First-principles data

Task: estimate the r²SCAN result for Nb₄Ru₃PtSi₈ (I4̄2m) (fixed Nb₄Ni₃PtSi₈ cell).
Answer: density of states within about 0.4 eV of the Fermi energy 0.651 states/eV per atom

Task: estimate the rSCAN result for CrGaB₂O₆ (R3̄) (remark: doubtful).
Answer: electron effective mass m* 4.41 mₑ

Task: estimate the r2SCAN+rVV10 result for ZrFeSi (P4/nmm).
Answer: atomic volume 15.2 Å^3/atom

Task: estimate the PET-OMat-S+D3(BJ) (machine-learned potential) result for CH₆BF₄N₃ (R3m) (at a pressure of 3 GPa).
Answer: softest optical mode frequency at q = 0 (negative if unstable) 37.43 cm⁻¹

Q: What does PBEsol give for CaRh₂ (Fd3̄m) (remark: without LO-TO splitting)?
A: The highest phonon wavenumber at q = 0 (without LO–TO splitting) is 269 cm⁻¹.

Q: What does MACE-MPA-0 (machine-learned potential) give for HfZrNiCo (F4̄3m)?
A: The softest optical mode frequency at q = 0 (negative if unstable) is 50.63 cm⁻¹.

Task: estimate the r2SCAN-L result for LaYMgAl (P4mm) (fixed LaYAgAl cell) (remark: doubtful: the cell isn't fully relaxed).
Answer: density of states within about 0.2 eV of the Fermi energy 0.769 states/eV per atom and Fermi velocity averaged over the Fermi surface 2.335 10⁵ m/s

Q: What does r²SCAN give for CsRbK₂Sr₄Bi₄ (I4mm)?
A: The harmonic mean of the directional hole effective masses is 0.830 mₑ and the median ħω of optical transitions is 3.323 eV.

Q: What does r²SCAN give for Bi₂WO₆ (Aea2) (ε_biax = -1.5% in the (001) plane)?
A: The harmonic mean of the directional hole effective masses is 4.050 mₑ, the E_strain is 3.795 meV per atom and the average in-plane stress (tensile positive) is -2.970 GPa.

Q: What does v2-sregTM give for HfZrTaTe₆ (P3m1)?
A: The density of states within about 0.2 eV of the Fermi energy is 0.438 states/eV per atom.

Q: What does PBEsol give for Zr₄Ag₃Pd₅Sn₄ (P4̄3m)?
A: The atomic volume is 18.1 Å^3/atom.

Task: estimate the HSE06 result for MgAu₅Ag₂ (I4/mmm).
Answer: computed energy band gap 0.00 eV

Task: estimate the MACE-MPA-0 (machine-learned potential) result for Ba₂TlNbO₆ (R3̄) (ε_[0001] = +1.6%, uniaxial).
Answer: atomic volume 15.8 Å^3/atom

Task: estimate the MACE-MPA-0 (machine-learned potential) result for Mo3Pt3Co2 (Pmm2).
Answer: atomic volume 14.4 Å^3/atom

Task: estimate the rev-vdW-DF2 result for O1-NiO2 (P-3m1) (started as P-3m1).
Answer: atomic volume 9.8 Å^3/atom

Task: estimate the MACE-MPA-0 (machine-learned potential) result for BaZrGeO₅ (C2/c).
Answer: E_form -2.84 eV/atom

Q: What does BEEF-vdW give for BaSrMg₂Si₂ (P4mm) (ε_[100] = -2.4%, uniaxial)?
A: The density of states within about 0.2 eV of the Fermi energy is 0.084 states/eV per atom, the E_strain is 3.784 meV per atom and the uniaxial stress (+ tensile, − compressive) is -1.865 GPa.

Q: What does GFN1-xTB (tight binding) give for InGa5B2P8 (R3m)?
A: The atomic volume is 20.2 Å^3/atom.

Task: estimate the evGW0@r2SCAN result for In4AsSb3 (I-42m) (on the lattice of Ga4AsSb3).
Answer: computed direct band gap 1.265 eV

Q: What does PET-OMat-S (machine-learned potential) give for Ag₄SnSiS₆ (Cm)?
A: The softest optical mode frequency at q = 0 (negative if unstable) is 28.61 cm⁻¹.

Task: estimate the LDA result for C₉H₄ClN₃S₂ (P2₁/c) (remark: doubtful: it includes the strain energy of another functional's geometry).
Answer: E_form 0.07 eV/atom

Task: estimate the M06-SX result for HfO2 (Pa-3) (remark: doubtful).
Answer: harmonic mean of the directional hole effective masses 1.120 mₑ

Q: What does PBEsol give for Ca₂RuCoSn₄ (Amm2) (ε_biax = +1% in the (001) plane)?
A: The atomic volume is 21.4 Å^3/atom.

Task: estimate the PET-OMAD-S (machine-learned potential) result for CsKMgPb (Amm2) (remark: without LO-TO splitting).
Answer: highest phonon wavenumber at q = 0 (without LO–TO splitting) 279 cm⁻¹

Q: What does r2SCAN+SOC give for FePt (R3̄m)?
A: The density of states within about 0.2 eV of the Fermi energy is 0.804 states/eV per atom, the maximum local spin moment is 3.130 μ_B, the largest orbital moment magnitude on any atom is 0.077 μ_B and the ΔE relative to P4/mmm is 143.6 meV per atom.
When FePt (CuAuI type, P4/mmm) is measured, the ordered moment is 2.8 μB (for Fe, 300 K, ordered, moment parallel to c, neutron diffraction).

Q: What does HSE06 give for Ti₂PtNiSi₂ (R3m) (ε_[112̄0] = +2.4%, uniaxial)?
A: The computed direct band gap is 1.742 eV.

Task: estimate the r²SCAN result for Sc₆Mn₃AlGa₂C₃ (C2/m) (ε_[100] = -0.8%, uniaxial).
Answer: maximum first-shell bond length around carbon 1.844 Å and average Poisson strain 0.229 %

Task: estimate the PET-OMat-S (machine-learned potential) result for MnNi3S4 (P-43m).
Answer: bulk modulus B_0 50 GPa

Q: What does LDA give for CHI₃ (P6₃) (at a pressure of 8 GPa)?
A: The atomic volume is 20.8 Å^3/atom.

Q: What does LAK give for ZrPtSi (P-62m)?
A: The atomic volume is 16.8 Å^3/atom.
In experiments on ZrPtSi (Pnma), the volume is 16.17 Å³/atom (295 K, diffraction).

Task: estimate the vdW-DF result for LaCuAl₄Ge₂ (R3̄m).
Answer: E_form -0.40 eV/atom

Task: estimate the PBEsol result for Cu₄AgAl₅ (P4/mmm).
Answer: E_form -0.14 eV/atom